Calculated properties

(010) BaSbTe₃ surface in P2₁/c, monoclinic / r2SCAN meta-GGA / valence band maximum below the vacuum level 5.11 eV
HgAs₂O₆ in P3̄1m, trigonal / HSE06 hybrid DFT / calculated E_gap 2.64 eV
MnVBO4 in Pnma / HSE06 hybrid DFT / formation energy -2.44 eV atom⁻¹
Ti2VGa in Fm-3m / r2SCAN meta-GGA / atomic volume 15.6 Å3/atom
Mn₃Fe in P4/mmm, tetragonal / r2SCAN meta-GGA / G 78 GPa / elastic modulus (E) 189 GPa
Mg₂Ga₂O₅ in C2, monoclinic / r2SCAN meta-GGA / formation energy -2.50 eV atom⁻¹
ilmenite-type TiSnO₃ in R3̄, rhombohedral / HSE06+D3 / B (HSE06) 53 GPa / G_HSE06 34 GPa / HSE06 Young's modulus 85 GPa [experiment: bulk modulus 23 GPa (synchrotron powder diffraction in a diamond anvil cell to 19 GPa)]
Zr3Se5 in P-1 / r²SCAN+rVV10 / density 5.78 g cm⁻³ / E_hull (compound itself excluded from the hull) -1 meV/atom / E_coh per atom 5.52 eV atom⁻¹ / electronic DOS g(E_F) 0.34 per eV per atom
Mg₂Ga₂Tc₂O₉ in P3̄c1, trigonal / r2SCAN meta-GGA / formation energy -2.13 eV atom⁻¹
CuRu₂OI₆ in P2/c, monoclinic / r²SCAN+rVV10 / density 5.92 g cm⁻³ / E_hull (compound itself excluded from the hull) 61 meV/atom / E_coh per atom 3.17 eV atom⁻¹ / electronic DOS g(E_F) 0.30 per eV per atom
LaTaCuSi in P1̄, triclinic / r2SCAN meta-GGA / net magnetization 0.00 μB/atom
Mo₃B₂ in P4/mbm, tetragonal / r2SCAN meta-GGA / G 186 GPa / elastic modulus (E) 467 GPa